First-principles data

We ran WC on glaserite-type K3NaMo2O8 (space group P-3m1, no. 164) and found that its computed band gap is 4.57 eV.
When CsCaP (space group P4/nmm) (-1% biaxial strain in the (001) plane) is calculated with BEEF-vdW, the computed band gap is 1.81 eV.
We ran LDA on orthorhombic Ga3AlAs3N (space group Pmm2, no. 25) and found that its computed band gap is 0.00 eV.
We ran r²SCAN on tetragonal Au2CuAl (space group P4/mmm, no. 123) (at the lattice parameters of Pt2CuAl) and found that its computed band gap is 0.00 eV.
We ran HSE on monoclinic Co2CuAl5 (space group Pm, no. 6) and found that its computed band gap is 0.00 eV.
We ran r2SCANh on InAlP2 (space group P-4m2) (-1.5% biaxial strain in the (100) plane) and found that its computed band gap is 2.06 eV. As measured, Al0.5In0.5P (alloy, F-43m) has a smallest direct gap of 2.69 eV (film, 5 K).
We ran r²SCAN on tetragonal ordered Cd0.8Zn0.2S (space group I-4m2, no. 119) and found that its computed band gap is 1.66 eV.
We ran HSE on wurtzite InAs (space group P63mc, no. 186) ([0001] axis strained by +1.6%, remaining dimensions unchanged) and found that its computed band gap is 0.30 eV. As measured, InAs (wurtzite, P63mc) has a band gap of 0.48 eV (nanostructure, 10 K, polarized photocurrent spectroscopy).